Calculated properties

SevenNet-0 (machine-learned potential) run on CrBiO3 (space group Pm-3m) (remark: not the ground state) finished: atomic volume = 12.1 Å³ per atom [experimental value: CrBiO3 (C2/c): volume = 11.77 Å³/atom (80 K, diffraction)]
DD-r²SCANH run on Mo4Te5S3 (space group Cm), +4.5% shear strain between [001] and [010] finished: calculated min. direct gap = 1.317 eV
GGA-PBEsol run on PbGaF5 (space group C2/c) finished: atomic volume = 16.0 Å³ per atom
GGA-PBEsol run on Ti4Cu3 (space group #139) finished: atomic volume = 14.3 Å³ per atom
r²SCAN run on FeCo3Au3 (space group #8), +1.5% uniaxial deformation along [100] finished: atomic volume = 14.2 Å³ per atom
HSE run on Sc2CuC2 (space group #12) finished: N(E) within ~0.2 eV of E_F = 0.146 states/eV per atom
TM run on Mn2Co5Pt (space group #99) finished: calculated VBM–CBM gap = 0.00 eV
vdW-DF2 run on Pb3Be2S5 (space group #139) finished: calculated VBM–CBM gap = 0.47 eV
r²SCAN run on Sn3GeSi2 (space group #20) (remark: doubtful) finished: effective mass of electrons = 0.03 m₀
GGA-PBEsol run on URhSb (space group F-43m) finished: N(E) within ~0.2 eV of E_F = 2.107 states/eV per atom, Fermi velocity averaged over the Fermi surface = 0.529 10⁵ m/s, spin polarization P close to the Fermi level = 99.51 %, Hill shear modulus = 39.93 GPa, Hill-averaged Young's modulus = 109.0 GPa, elastic stiffness constant C11 = 208.4 GPa
GGA-PBEsol run on Ir4Mn (space group #12), 2 GPa finished: N(E) within ~0.4 eV of E_F = 0.945 states/eV per atom, largest local magnetic moment (spin contribution) = 2.183 μ_B
r²SCAN run on HfZr2Cu (space group #123) finished: heat of formation = -0.09 eV atom⁻¹
HSE run on Ag2ZnSiSSe3 (space group #8), ordered Cm structure with 50% unlike-atom pairs finished: heat of formation = -0.52 eV atom⁻¹
rVV10 run on C10H18 (space group #14) (remark: doubtful) finished: harmonic mean of the directional hole effective masses = 2.430 m₀
GGA-PBEsol run on KPH (space group P1), +3% uniaxial strain along [100] finished: maximum first-shell K–neighbour separation r_max = 2.737 angstrom, average lateral strain = -0.288 %
r²SCAN run on Hf3TaSiGe (space group #40) finished: N(E) within ~0.4 eV of E_F = 0.387 states/eV per atom, energy relative to the ordered C2 structure = -1.303 meV/atom
r²SCAN+D3(BJ) run on Bi3Se4 (space group #166), -2% uniaxial deformation along [0001] finished: N(E) within ~0.2 eV of E_F = 0.378 states/eV per atom, strain energy = 0.835 meV/atom, uniaxial tensile stress (negative in compression) = -0.446 GPa
GGA-PBEsol run on PdNi2 (space group #164) finished: atomic volume = 12.0 Å³ per atom
GGA-PBEsol run on lonsdaleite (C) (space group #194) finished: lowest zone-center optical phonon frequency (negative if imaginary) = 523.1 1/cm
HSE03 run on KPbTa2O6 (space group #225), +2% uniaxial deformation along [110] finished: calculated VBM–CBM gap = 0.00 eV
r²SCAN run on K2TeI6 (space group I4/m), on the lattice of K2TeAt6 finished: effective mass of electrons = 0.66 m₀
vdW-DF-cx run on Ba2HfOS3 (space group #71) finished: atomic volume = 23.8 Å³ per atom
r²SCAN run on FeV2S4 (space group C2/m) (remark: doubtful) finished: atomic volume = 15.6 Å³ per atom
rev-vdW-DF2 run on ordered PbZnS1.75Se0.25 (space group #156) finished: heat of formation = -0.59 eV atom⁻¹
GGA-PBEsol run on ordered Ga0.5Al0.5P (space group #156), ε_biax = -2% in the (0001) plane finished: harmonic mean of the directional hole effective masses = 0.327 m₀, strain energy = 10.54 meV/atom, average in-plane normal stress (+ tensile, − compressive) = -4.167 GPa
HSE run on Cu2CdSnS3Se (space group Cc) (remark: doubtful: it includes the strain energy of another functional's geometry) finished: heat of formation = -0.40 eV atom⁻¹
HSE run on W2MnPtNi2 (space group #99), ε_biax = -1.6% in the (100) plane finished: calculated VBM–CBM gap = 0.00 eV
GGA-PBEsol run on ordered Cd0.125Hg0.875Te (space group #12), 1 GPa finished: maximum first-shell Hg–neighbour separation r_max = 3.022 angstrom, volumetric change = -1.621 %
PET-OMAD-S (machine-learned potential) run on B2 CsBr, ε_biax = -1.6% in the (110) plane finished: atomic volume = 37.3 Å³ per atom
optB88-vdW+SOC run on Ti5Cu6Al (space group Immm) finished: net spin moment = 0.33 μB per atom
GGA-PBEsol run on TiAu2 (space group I4/mmm), +1.5% biaxial strain in the (110) plane finished: unit-cell parameter a = 3.433 angstrom, lattice constant c = 8.627 angstrom, mass density = 14.44 g cm⁻³, mean distance to the closest neighbouring atom = 2.785 angstrom, minimum distance from Ti to its nearest neighbors = 2.785 angstrom, maximum first-shell Ti–neighbour separation r_max = 2.897 angstrom [experimental value: unstrained TiAu2 (I4/mmm): a = 3.419 Å]
HSE run on CaTaNbFe3 (space group #139), lattice parameters set to CaTaNbRu3 values finished: calculated VBM–CBM gap = 0.00 eV